DFT results

Ba5Hf4O13 (I4/mmm) was studied in r2SCAN, where its electron effective mass equals 0.52 electron masses.
Pb3ZrTiSnO9 (Cm, no. 8) (-1.5% biaxial strain in the (010) plane, other dimensions held) was studied in PBEsol, where its hole mass (harmonic mean over directions) equals 0.633 m_e, its energy relative to the unstrained cell equals 6.022 meV/atom and its mean in-plane stress, positive in tension equals -4.484 GPa.
Within HSE06, MgHg5S6 (R32, no. 155) is found to have a theoretical band gap of 1.02 eV.
LaSb (P63/mmc) was studied in PET-OMat-S (machine-learned potential), where its volume equals 36.4 Å³ per atom. In the lab, LaSb (Fm-3m) shows a volume of 34.17 Å³/atom (diffraction).